Compound & Space group & System & Theory & Remark & Result & experiment \\
\hline
rhombohedral Na$_3$VTe$_4$ & R3m & - & BEEF-vdW & - & mean atomic volume 31.4 Å3/atom & - \\
monoclinic Cs$_3$KAg$_2$As$_2$ & Pm & in the unit cell of Cs$_3$KAg$_2$P$_2$ & LDA & - & electron effective mass 0.34 mₑ & - \\
Cs2PdHgBr6 & I4/mmm & -1% uniaxial strain along [100] & evGW0@PBEsol & - & calculated electronic band gap 2.48 eV & - \\
monoclinic C$_7$H$_8$S & P2$_1$ & - & EV93 & - & directionally averaged hole effective mass (harmonic mean) 5.772 mₑ & - \\
rhombohedral AlB$_4$N$_2$P$_3$ & R3m & - & r2SCAN+rVV10 & - & electronic density of states near the Fermi level (within about 0.2 eV) 0.124 states/eV per atom & - \\
rhombohedral tristrontium dibismuthide & R$\bar{3}$ & - & GGA-PBEsol & - & incompressibility 29 GPa & - \\
triclinic C$_{10}$H$_4$Cl$_5$NO$_2$S & P$\bar{1}$ & uniaxially strained by -2% along [001] & rev-vdW-DF2 & - & elastic strain energy 0.189 meV/atom; axial stress under uniaxial loading (tensile positive) -0.174 GPa & - \\
monoclinic La$_3$Au$_2$Si$_4$ & C2/m & - & vdW-DF-cx & - & E$_f$ -0.84 eV/atom & - \\
trigonal Ba$_3$Mg$_2$Cu$_2$Sb$_4$ & P$\bar{3}$m1 & - & SCAN & - & calculated minimum direct energy gap 0.725 eV & - \\
hexagonal YFe$_3$Ni$_2$ & P6/mmm & - & v2-sregTM & - & electronic density of states near the Fermi level (within about 0.2 eV) 0.811 states/eV per atom; spin polarization around the Fermi energy -45.50 %; maximum spin magnetic moment on a single atom 2.393 μB & - \\
rhombohedral dibismuth tritelluride & R$\bar{3}$m & - & r²SCAN & - & mean atomic volume 33.6 Å3/atom & volume = 33.87 Å³/atom (diffraction) \\
Be2Si2PAs3 & C2 & - & HSE06 & - & E$_f$ -0.34 eV/atom & - \\
monoclinic K$_2$AuGaF$_6$ & C2/m & - & GGA-PBEsol & doubtful & directionally averaged hole effective mass (harmonic mean) 7.256 mₑ & - \\
orthorhombic Fe$_4$Co$_3$Pt$_2$ & Imm2 & - & PBEsol+DMFT & - & calculated electronic band gap 0.00 eV & - \\
tetragonal CdZn$_4$S$_3$Se$_2$ & I$\bar{4}$m2 & - & r²SCAN & - & mean atomic volume 21.8 Å3/atom & - \\
ZnSc4As4S & R3m & -1.5% uniaxial strain along [11-20] & GGA-PBEsol & doubtful & electron effective mass 2.83 mₑ & - \\
hexagonal RbNaSc$_2$S$_4$ & P$\bar{6}$m2 & - & PET-MAD-S 1.6+D3(BJ) (machine-learned potential) & without LO-TO splitting & highest Γ-point phonon frequency 381 1/cm & - \\
CaH2 & Fm-3m & +1% biaxial strain in the (001) plane & PET-MAD-S 1.6 (machine-learned potential) & - & mean atomic volume 13.2 Å3/atom & unstrained CaH2 (Pnma): volume = 12.23 Å³/atom (293 K, diffraction) \\
rhombohedral Pb$_3$CdS$_2$Se$_2$ & R3m & (11$\bar{2}$0) in-plane biaxial strain of -2.25%, no out-of-plane cell relaxation & GGA-PBEsol & - & elastic strain energy 12.18 meV/atom; ⟨σ$_∥$⟩ (tension positive) -3.485 GPa & - \\
orthorhombic monogermane & P2$_1$2$_1$2$_1$ & - & r2SCAN+rVV10 & doubtful: two programs disagree under rev-vdW-DF2 & mean atomic volume 12.4 Å3/atom & - \\
UCu2P2O10 & C2/m & +3% biaxial strain in the (010) plane & GGA-PBEsol & - & mean atomic volume 13.6 Å3/atom & - \\
rhombohedral Hf$_2$TiSe$_6$ & R$\bar{3}$ & in the unit cell of Hf$_2$ZrSe$_6$ & HSE06+D3 & - & calculated minimum direct energy gap 1.517 eV & - \\
rhombohedral BeMg$_4$S$_5$ & R3m & - & r²SCAN & - & calculated minimum direct energy gap 4.168 eV & - \\
Pd3RuTe6 & Cm & - & LDA & - & electronic density of states near the Fermi level (within about 0.2 eV) 0.567 states/eV per atom & - \\
monoclinic Mg$_4$CdSnS$_6$ & P2/m & - & GGA-PBEsol & - & E$_f$ -1.13 eV/atom & - \\
Pb2CdSnTe4 & Cmme & - & AM05 & doubtful: it includes the strain energy of another functional's geometry & E$_f$ -0.33 eV/atom & - \\
ReSeTe & P-1 & - & LDA & - & directionally averaged hole effective mass (harmonic mean) 0.560 mₑ & - \\
hexagonal KSrSb & P6$_3$/mmc & - & HSE12 & - & calculated electronic band gap 1.24 eV & - \\
orthorhombic gallium(II) oxide & Imm2 & - & r2SCAN-L & - & directionally averaged hole effective mass (harmonic mean) 0.548 mₑ & - \\
Rh3PtAl4 & Pmmm & - & SevenNet-0 (machine-learned potential) & doubtful: it relaxed to a cell whose proportions differ from the given one's by over 8% & VRH shear modulus G 36.71 GPa; modulus of elasticity (Hill average) 103.7 GPa; polycrystalline Poisson's ratio ν (Hill average) 0.413; longitudinal wave velocity of the polycrystalline aggregate 5.179 km/s; transverse sound velocity v$_t$ of the polycrystalline aggregate 1.997 km/s; Θ$_D$ (elastic) 281.1 K & - \\
triclinic C$_4$H$_5$BrN$_2$O & P$\bar{1}$ & under 3 GPa pressure & PET-OMat-S+D3(BJ) (machine-learned potential) & - & mean atomic volume 9.3 Å3/atom & C4H5BrN2O (P-1) at ambient pressure: volume = 11.53 Å³/atom (293 K, diffraction) \\
triclinic C$_6$H$_2$B$_2$Cl$_2$O$_4$ & P$\bar{1}$ & under 4 GPa pressure & rVV10 & doubtful & directionally averaged hole effective mass (harmonic mean) 1.265 mₑ & - \\